1. C12H12CoN4O4 in C2/c: r²SCAN+rVV10 volume 9 Å³/atom
2. cesium manganese indium chloride CsMnInCl6 in P312: r²SCAN+U+rVV10 volume 32 Å³/atom
3. cesium sodium cadmium selenide CsNaCdSe2 in I-4m2: r²SCAN+rVV10 volume 30 Å³/atom
4. ZnHPO4·H2O in P-1: r²SCAN+rVV10 volume 9 Å³/atom
5. silver bismuth telluride Ag5BiTe4 in Pmmn: r²SCAN+rVV10 volume 26 Å³/atom
6. intermetallic Sr2Cu3Ga5 in Ibam: r2SCAN volume 19 Å³/atom
7. LaTaON2 in P21/c: r2SCAN volume 13 Å³/atom
8. LaHfZrN3 in P21/m: r2SCAN volume 14 Å³/atom
9. WRu5 in P-62m: r2SCAN volume 14 Å³/atom
10. ordered Cs0.6Na0.4I0.6Cl0.4 in I4/mmm: r²SCAN+rVV10 volume 42 Å³/atom
11. ordered Rb1.5K0.5FeO4 in P-3m1: r²SCAN+U volume 18 Å³/atom
12. HfVGaN in P-3m1: r2SCAN volume 14 Å³/atom
13. intermetallic Ca2AuGa3 in Pmm2: r2SCAN volume 22 Å³/atom
14. BaGe5 in Imma: r2SCAN volume 24 Å³/atom [experiment: volume = 23.24 Å³/atom (293 K, diffraction)]
15. Rb2TiF8 in C2/m: r2SCAN volume 18 Å³/atom
16. MnPaO3 in R-3c: r²SCAN+U volume 15 Å³/atom